{"formula": "Pd5AgAu2", "sg": "#65", "xc": "PET-MAD-S 1.6 (machine-learned potential)", "shear sound speed (polycrystalline) [km/s]": 1.716, "Debye temperature derived from elastic moduli [K]": 229.2}
{"formula": "Pt2Ag", "sg": "P21/m", "case": "(100) surface, 8.1 Å film", "xc": "PET-MAD-S 1.6 (machine-learned potential)", "surface energy [J/m^2]": 1.4}
{"formula": "SnPtSe4", "sg": "#12", "case": "point defect S_Se (next to 2 Pt and 1 Sn), 1 in every 24 substituted", "xc": "PET-OMAD-S+D3(BJ) (machine-learned potential)", "substitution energy [eV]": -0.2}
{"formula": "Ba5SrZn6Ga2", "sg": "P1", "case": "far pair", "xc": "r2SCAN+SOC", "mean density of states in a window of roughly ±0.4 eV centred on EF [states/eV per atom]": 0.770}
{"formula": "W3RhB3", "sg": "#63", "case": "neutral point defect W_Rh, 42-atom host supercell", "xc": "LDA", "mean density of states in a window of roughly ±0.4 eV centred on EF [states/eV per atom]": 0.397}
{"formula": "Zn2GaNO2", "sg": "Cmc21", "case": "(100) surface, 9.6 Å film", "xc": "PBEsol", "conduction band minimum below the vacuum level [eV]": 4.2}
{"formula": "RhCu4Al5", "sg": "P4/m", "xc": "PBEsol+DMFT", "largest long-lived d-shell local moment in the paramagnetic state [μ_B]": 0.045, "largest instantaneous d-shell magnetic moment [μ_B]": 1.059, "m*/m_band": 1.014}
{"formula": "Cd2Zn3S3Se2", "sg": "#8", "case": "neutral point defect Cd_Zn (site 1 of 3), 30-site supercell, all Δμ = 0 relative to the elemental phases", "xc": "PBEsol", "formation enthalpy [eV]": 0.2}
{"formula": "TiTaWRu", "sg": "#99", "case": "(110) surface plane, thickness t = 13.3 Å", "xc": "r2SCAN", "mean density of states in a window of roughly ±0.2 eV centred on EF [states/eV per atom]": 0.813}
{"formula": "SnZnSSe", "sg": "#156", "case": "2D form, layer count 2", "xc": "HSE06", "electron effective mass [m_e]": 0.55}
{"formula": "Mn3Co3Si2", "sg": "R3m", "case": "(11-20) surface, 5.9 Å film", "xc": "PBEsol", "remark": "doubtful: the cells may be in different spin or electronic states, so their differences needn't come from the stated change", "net spin moment [μ_B/atom]": 0.7}
{"formula": "KAgOsCl6", "sg": "#149", "case": "point defect I_Cl, 1 in every 18 substituted", "xc": "optB86b-vdW", "net spin magnetic moment per cell [μ_B]": 6, "largest atomic spin magnetic moment [μ_B]": 1.366}
{"formula": "MgSc4C2S", "sg": "#187", "case": "neutral point defect Vac_S, 32-atom host supercell", "xc": "HSE06", "mean density of states in a window of roughly ±0.4 eV centred on EF [states/eV per atom]": 0.420}
{"formula": "Zr3Au", "sg": "#123", "xc": "PET-OMAD-S (machine-learned potential)", "atomic volume [A^3/atom]": 21, "measured": "Zr3Au (Pm-3n): volume = 20.64 Å³/atom (diffraction)"}
{"formula": "V2Mo2Al3", "sg": "#166", "xc": "r2SCAN", "formation energy from the elements [eV atom⁻¹]": -0.2}
{"formula": "InCuGa2O4", "sg": "#187", "case": "(11-20) surface plane, thickness t = 7.5 Å", "xc": "HSE06", "remark": "doubtful", "workfunction [eV]": 4.7}
{"formula": "Cs2AgAuCl2F4", "sg": "#69", "xc": "PBEsol", "remark": "doubtful: the gap is so narrow that the bands may be inverted", "hole eff. mass (directional harmonic avg.) [m_e]": 0.245}
{"formula": "MgPb3S3Se", "sg": "#8", "xc": "r2SCAN", "electron effective mass [m_e]": 0.26}
{"formula": "KScSe2", "sg": "R3m", "case": "(11-20) surface, 5.9 Å film", "xc": "PBEsol", "surface energy [J/m^2]": 0.6}
{"formula": "LaCo2Ga5", "sg": "Immm", "case": "(010) surface, 6.8 Å film", "xc": "HSE03", "calculated bandgap energy [eV]": 0.0}
{"formula": "Ag6Cu3Al2Sn4", "sg": "C2/m", "xc": "r2SCAN+D3(BJ)", "remark": "doubtful: the cell and its end members may not have kept one structure", "enthalpy of mixing ΔH_mix from the I4/mmm end members Ag2CuSn2 and Ag2CuAl2 [meV per atom]": 43.03}
{"formula": "CaSn2Bi2", "sg": "#63", "xc": "HSE06", "remark": "doubtful: it includes the strain energy of another functional's geometry", "formation energy from the elements [eV atom⁻¹]": -0.3}
{"formula": "AuO", "sg": "#15", "xc": "PBEsol", "mean density of states in a window of roughly ±0.4 eV centred on EF [states/eV per atom]": 0.259}
{"formula": "CoCrP2", "sg": "#11", "case": "(001) surface plane, thickness t = 5.8 Å", "xc": "HSE03", "calculated bandgap energy [eV]": 0.0}